When unstrained NiPtCoFe (alloy, Fm-3m) is measured, the saturation moment per atom is 1.452 μB (50 K, isothermal magnetization). PBEsol gives NiPtCoFe [Pmmm] (uniaxially strained by +1.6% along [001]) a total magnetic moment per atom of 1.39 μ_B/atom.